DFT results

[r²SCAN] tetragonal CSiO4 (I41md), P on the O site (1-fold site), 1 out of 16: a = 5.529 Å, unit-cell edge length c = 7.694 Å, average nearest-neighbor distance at the doped site = 1.592 Å, per-atom volume change ΔV/V0 = 3.620 %
[LDA] cubic Si3As4 (P-43m), Sn on the As site, 1 out of 16: a = 5.282 Å, average of the 3 shortest interatomic distances from the doping site = 2.576 Å, per-atom volume change ΔV/V0 = 1.578 %
[GGA-PBEsol] monoclinic Na3PS2Se2 (P21): a = 7.083 Å, length of lattice vector b = 7.060 Å, unit-cell edge length c = 7.142 Å, ρ = 2.996 g/cc, average nearest-neighbor distance = 2.406 Å, ∠(a, c) of the conventional cell = 91.93 degrees
[r²SCAN] orthorhombic CdHg4S5 (Imm2): a = 4.195 Å, length of lattice vector b = 20.95 Å, unit-cell edge length c = 5.921 Å
[GGA-PBEsol] rhombohedral SrCdF4 (R-3m), O on the F site (4-fold site), 1 out of 16: a = 3.966 Å, unit-cell edge length c = 19.22 Å, average of the 4 shortest interatomic distances from the doping site = 2.443 Å, per-atom volume change ΔV/V0 = 0.666 %
[r²SCAN] alpha-La3Al11, Zn on the Al site (10-fold site), 9.09% Zn substitution: a = 4.421 Å, length of lattice vector b = 10.15 Å, unit-cell edge length c = 12.97 Å, average of the 10 shortest interatomic distances from the doping site = 2.917 Å, per-atom volume change ΔV/V0 = -0.723 %
[GGA-PBEsol] hexagonal Ru3Pt (P-6m2), with -1% equibiaxial strain applied parallel to (0001): a = 2.680 Å, unit-cell edge length c = 17.46 Å
[GGA-PBE] monoclinic ZrTa2C3 (C2/m): a = 5.566 Å, length of lattice vector b = 9.639 Å, unit-cell edge length c = 5.576 Å, ∠(a, c) of the conventional cell = 109.5 degrees
[GGA-PBEsol] monoclinic Mg2GeSiN4 (Pc): a = 5.085 Å, length of lattice vector b = 5.386 Å, unit-cell edge length c = 8.275 Å
[GGA-PBE] cubic Cs3AlF6 (Fm-3m): a = 9.422 Å; vs lab value: a = 9.323 Å (diffraction)
[PBE+D3(BJ)] Bi5SbTe6 (P3m1): a = 4.402 Å, unit-cell edge length c = 23.75 Å
[GGA-PBE] orthorhombic Co (Cmcm): a = 2.492 Å, length of lattice vector b = 4.311 Å, unit-cell edge length c = 4.025 Å, ρ = 9.052 g/cc, average nearest-neighbor distance = 2.473 Å, average bond length from Co to its 12 closest atoms = 2.482 Å; vs lab value: Co (α): density 8.9 g/cm³ (293 K)